Simulation summary

| Formula | Symmetry | Case | expt. | Functional | Remark | Result |
|---|---|---|---|---|---|---|
| 2H-WSSe | P63mc | -1% biaxial strain in the (0001) plane | WSSe (Janus 2H-type monolayer, P3m1): highest zone-centre phonon 423 cm⁻¹ (monolayer, 10 K, Raman) | r²SCAN+D3(BJ) | without LO-TO splitting | highest Γ-point phonon frequency 427 1/cm |
| GaAlP2 | P3m1 | +2.4% biaxial strain in the (11-20) plane, other dimensions held | - | DFT (PBEsol) | doubtful | conduction-band effective mass 0.13 mₑ |
| rock salt strontium telluride | - | uniaxial strain ∥ [111]: +2%, transverse dimensions constant | - | DFT (PBE) | - | mean nearest-neighbor separation 3.384 Å; shortest bond length from Sr to its first coordination sphere 3.384 Å; longest Sr–X distance (X = first-shell neighbor) 3.384 Å |
| Ge2SiTi3W3 | P-62m, hexagonal | - | - | PET-OMat-S (machine-learned potential) | - | bulk elastic modulus 190 GPa |
| Pd3Co3Si2 | Pmmm | - | - | SevenNet-l3i5 (machine-learned potential) | - | polycrystalline shear modulus in the Voigt-Reuss-Hill approximation 62.33 GPa; modulus of elasticity (Hill average) 168.0 GPa |
| Al6N5As | Cm | - | - | AM05 | - | mean density of states in a window of roughly ±0.4 eV centred on E_F 0.029 states/eV per atom |
| HfO6SnSr2 | Fm-3m, cubic | - | - | DFT (PBE) | - | computed direct gap E_g,dir 3.816 eV |
| ordered Hf0.75Zr0.25O2 | Pmm2, orthorhombic | +0.5% uniaxial strain parallel to [001] | - | DFT (PBEsol) | - | conduction-band effective mass 0.95 mₑ |
| ordered Cd0.125Zn0.875Te | R3m, rhombohedral | +2% (0001) biaxial strain | - | PET-OMAD-S (machine-learned potential) | - | mean atomic volume 29.5 Å³/atom |
| sodium hexachloroniobate | - | freestanding sheet, under an in-plane biaxial strain of -1.5% | - | DFT (PBEsol) | - | strain energy 0.499 meV per atom; avg. in-plane σ_2D (tension > 0) -0.188 N/m |
| ordered In0.25Al0.75As | P-43m, cubic | +2.25% uniaxial strain parallel to [001] | - | DFT (PBE) | - | conduction-band effective mass 0.08 mₑ |
| O4TiV | Pmmm, orthorhombic | - | - | DFT (PBEsol) | doubtful: it includes the strain energy of another functional's geometry | heat of formation -2.76 eV/atom |
| Mg2CdZnO4 | Pm | +2% biaxial strain in the (001) plane | - | PBEsol+D3 | - | computed direct gap E_g,dir 1.144 eV |
| ordered BaHf0.25Zr0.75O3 | Im-3m, cubic | - | - | DFT-LDA | - | mean atomic volume 14.3 Å³/atom |
| Bi2InS6Sb | - | freestanding sheet | - | GLLB-SC | - | computed direct gap E_g,dir 2.155 eV |
| ordered Mg0.5Zn0.5Si0.5Ge0.5O3 | R3, rhombohedral | +0.5% uniaxial strain parallel to [0001] | - | DFT (PBE) | - | mean atomic volume 9.7 Å³/atom |
| ordered Ba0.5Sr0.5Ti0.5Hf0.5O3 | I-4, tetragonal | - | - | hybrid DFT (HSE06) | - | computed band gap E_g 4.13 eV |
| ordered In0.8Al0.2As | I-4m2, tetragonal | -0.8% uniaxial strain parallel to [100] | - | MACE-MPA-0 (machine-learned potential) | - | mean atomic volume 28.2 Å³/atom |
| Al3As2P | P3m1, trigonal | biaxially strained by +2.4% in the (0001) plane, cell otherwise fixed | - | GFN1-xTB (tight binding) | - | strain energy 11.79 meV per atom; half-trace of the in-plane stress tensor (compression negative) 3.410 GPa |
| zinc-blende ZnS | F-43m | - | band gap 3.6 eV (β, 0 K) | LAK | - | computed band gap E_g 3.33 eV |
| Pt2InSb | P21/m | - | - | DFT (PBE) | - | average nearest-neighbor distance at the 7-coordinate Pt site 2.812 Å |
| Ag2F5OV | P3_1, trigonal | - | - | DFT (r2SCAN) | - | magnetic moment per atom 0.00 μB per atom |
| ordered Mo0.5W0.5S2 | - | freestanding sheet, uniaxial ΔL/L_0 = +1.5% along the in-plane direction orthogonal to a shortest lattice vector | - | LAK | - | E_vac − E_VBM 6.02 eV |
| chromium monosilicide | P2_13, cubic | +1% (001) biaxial strain | unstrained CrSi (P213): volume 12.33 Å³/atom (diffraction) | PET-OMAD-S (machine-learned potential) | - | mean atomic volume 11.9 Å³/atom |
| ordered WSe1.5Te0.5 | - | freestanding sheet, under an in-plane biaxial strain of +1.6% | - | WC | - | conduction-band effective mass 0.33 mₑ |
| Nb2O3Se | P3m1, trigonal | - | - | DFT (r2SCAN) | - | mean density of states in a window of roughly ±0.2 eV centred on E_F 0.985 states/eV per atom |
| ZnAl2O4 | I4/mmm | - | - | SCAN | - | mean density of states in a window of roughly ±0.2 eV centred on E_F 0.084 states/eV per atom |
| 2H-tungsten diselenide | - | +2.4% (0001) biaxial strain | unstrained WSe2 (layered bulk crystal, P63/mmc): band gap 1.32 eV (scanning tunnelling spectroscopy) | r²SCAN+rVV10 | - | computed band gap E_g 0.88 eV |
| WReO6 | Fm-3m | - | - | PET-OMat-S (machine-learned potential) | - | structural energy difference relative to the P4/mmm form 14.65 meV per atom |
| hafnia | Pca2_1, orthorhombic | - | - | SCAN | - | conduction-band effective mass 1.97 mₑ |
| ClNZr2 | P-6m2, hexagonal | -1.2% (0001) biaxial strain | - | DFT (PBE) | - | a 3.112 Å; unit cell dimension c 7.119 Å; density ρ 6.450 g cm⁻³; mean nearest-neighbor separation 2.430 Å; shortest bond length from Zr to its first coordination sphere 2.322 Å; longest Zr–X distance (X = first-shell neighbor) 2.322 Å |
| PbSnTe2 | P4/mmm | +1.5% uniaxial strain along [100], other dimensions held | unstrained Pb0.5Sn0.5Te (alloy, cubic rocksalt, Fm-3m): highest zone-centre phonon 41.13 cm⁻¹ (300 K, inelastic neutron scattering) | PET-MAD-S 1.6 (machine-learned potential) | without LO-TO splitting | highest Γ-point phonon frequency 68 1/cm |